When eta-AuSn4 (Ccce, orthorhombic) (uniaxial [001] strain of -0.8%) is calculated with PET-OMat-S (machine-learned potential), the volume is 26 A^3/atom. Measurements on unstrained AuSn4 (Aea2) find a volume of 24.84 Å³/atom (diffraction). We ran rigid-ion Morse (force field) on ilmenite-type ZnTiO3 (uniaxial [0001] strain of +2.25%) and found that its volume is 11 A^3/atom. When Ba2Ag2Bi2Se5S (Pm) is calculated with PBEsol (remark: doubtful), the hole conductivity effective mass (directional harmonic mean) is 1.164 m₀. We ran rVV10 on ZrTiSe4 (P2/m) (-1% uniaxial strain along [010]) and found that its lattice parameter a is 6.118 Å, its lattice parameter b is 3.670 Å, its lattice parameter c is 6.438 Å, its density ρ is 5.226 g/cm³, its mean nearest-neighbour distance is 2.624 Å and its shortest Se–neighbor distance in the first coordination shell is 2.604 Å. We ran r2SCAN on W2P3 (P-6m2, hexagonal) and found that its lowest ω_opt(Γ) (< 0 if imaginary) is 114.1 cm^-1. When Al5Sb3As2 (Cm, monoclinic) ((001)-plane biaxial strain: +2.25%, cell clamped out of plane) is calculated with BEEF-vdW, the theoretical smallest direct gap is 0.900 eV. We ran HSE12s on PdNiGe (P4/nmm, tetragonal) and found that its volume is 13 A^3/atom. When LaTlSSe (R3m, rhombohedral) is calculated with DD-RSH-CAM, the theoretical VBM–CBM gap is 2.7 eV. When Cd5Se4Te (C2/m) is calculated with HSE06, the theoretical VBM–CBM gap is 0.0 eV. Experiment gives CdSe0.8Te0.2 (alloy, P63mc) a band gap of 1.56 eV (film, optical absorption). When Sr2AlNbO6 (I4/m) is calculated with PBEsol (remark: without LO-TO splitting), the ω_max(Γ) is 835 cm^-1. We ran rVV10 on In2Ga2SeS2Te (Cm) and found that its Hill-averaged shear modulus GH is 15.41 GPa, its E_Hill is 39.39 GPa, its frequency of the highest optical mode at Γ in the computed cell is 297.1 cm^-1, its mixing energy relative to In2Ga2Se3Te and In2Ga2S3Te in the Cm structure is -0.357 meV/atom and its Poisson's ratio νH in the Hill approximation is 0.278. We ran PBEsol on FrAgCu2TeSe (Cm, monoclinic) ((1,1) superlattice) and found that its bulk elastic modulus is 16 GPa. When Ga2AlBP4 (P3m1, trigonal) is calculated with HSE06 (remark: without LO-TO splitting), the ω_max(Γ) is 711 cm^-1. When Bi2OTe2 (C2/m, monoclinic) is calculated with r2SCAN+D3(BJ) (remark: without LO-TO splitting), the ω_max(Γ) is 519 cm^-1. When InCu2Sn4 (R-3m, rhombohedral) (under biaxial strain of -1% in the (11-20) plane) is calculated with HSE12, the average DOS within approximately ±0.2 eV of the Fermi level is 0.314 states/eV per atom, the energy relative to the unstrained structure is 1.140 meV/atom and the avg. in-plane stress (+ = tension) is -0.847 GPa. When Fe3Ir4Ga (P4/mmm) is calculated with PBEsol (remark: without LO-TO splitting), the ω_max(Γ) is 267 cm^-1. When RhAg2 (I4/mmm, tetragonal) is calculated with r2SCAN, the magnetic moment per atom is 0.3 μ_B/atom. When NbMoAs2 (Imm2, orthorhombic) is calculated with PBEsol, the average DOS within approximately ±0.2 eV of the Fermi level is 0.411 states/eV per atom, the Fermi velocity averaged over the Fermi surface is 4.413 10⁵ m/s, the Hill-averaged shear modulus GH is 102.5 GPa, the E_Hill is 260.6 GPa, the orientationally averaged unscreened plasma frequency is 3.756 eV and the direction-averaged ρλ is 16.76 10⁻¹⁶ Ω m². We ran HSE12s on HfTe (P-6m2, hexagonal) (pressurized to 8 GPa) and found that its volume is 22 A^3/atom. We ran r2SCAN on CaMg2CdO4 (Cmmm, orthorhombic) and found that its ΔHf is -2.4 eV per atom. We ran PBEsol on B2 VRu (Pm-3m) (+1.5% uniaxial strain along [111]) and found that its volume is 13 A^3/atom. As measured, unstrained VRu (Pm-3m) has a volume of 13.37 Å³/atom (diffraction). When Y2In2AlN5 (R-3m) is calculated with PET-OMat-S (machine-learned potential), the elastic stiffness coefficient c44 is 79.34 GPa, the Poisson's ratio νH in the Hill approximation is 0.299, the polycrystalline P-wave velocity is 6.322 km/s, the isotropic aggregate VS is 3.384 km/s and the θD from elastic constants is 481.2 K. We ran PBEsol on PbSnSeTe (R-3m, rhombohedral) (remark: doubtful: differences from other cells or methods may come from unequal k-meshes, smearings or other settings) and found that its lowest ω_opt(Γ) (< 0 if imaginary) is 34.60 cm^-1. We ran MACE-MPA-0 (machine-learned potential) on LaZrCo2Pb2 (P-3m1) and found that its ΔHf is -0.3 eV per atom. We ran HSE12s on Sc6TaVO2 (Fm-3m, cubic) (remark: doubtful: the run may have ended in a false, metastable or unconverged electronic or spin state) and found that its lowest ω_opt(Γ) (< 0 if imaginary) is -696.0 cm^-1. When Ga2Al2AsSb3 (R3m, rhombohedral) is calculated with MS-B86bl, the ΔHf is -0.2 eV per atom. When Hg2Ge2Bi3As (C2, monoclinic) is calculated with LDA, the average DOS within approximately ±0.2 eV of the Fermi level is 0.135 states/eV per atom. We ran r2SCAN on Sn2AsTe (R-3m) and found that its average DOS within approximately ±0.2 eV of the Fermi level is 0.533 states/eV per atom. We ran r2SCAN+D3(BJ)-ATM on Ga2ZnGeO6 (R3, rhombohedral) (remark: without LO-TO splitting) and found that its ω_max(Γ) is 708 cm^-1. We ran EAM (force field) on Ni2Cu3Al3 (P-62m, hexagonal) and found that its Hill-averaged shear modulus GH is 16.83 GPa, its E_Hill is 47.50 GPa, its elastic stiffness coefficient c11 is 99.13 GPa, its elastic stiffness coefficient c12 is 88.16 GPa, its elastic stiffness coefficient c13 is 73.44 GPa and its elastic stiffness coefficient c33 is 133.2 GPa. When pyrite-type PbO2 (Pa-3) (+4.5% shear strain between [110] and [001]) is calculated with LDA, the lowest ω_opt(Γ) (< 0 if imaginary) is 21.04 cm^-1. We ran LDA on Zr5Hg (P4/mmm, tetragonal) and found that its ΔHf is -0.1 eV per atom.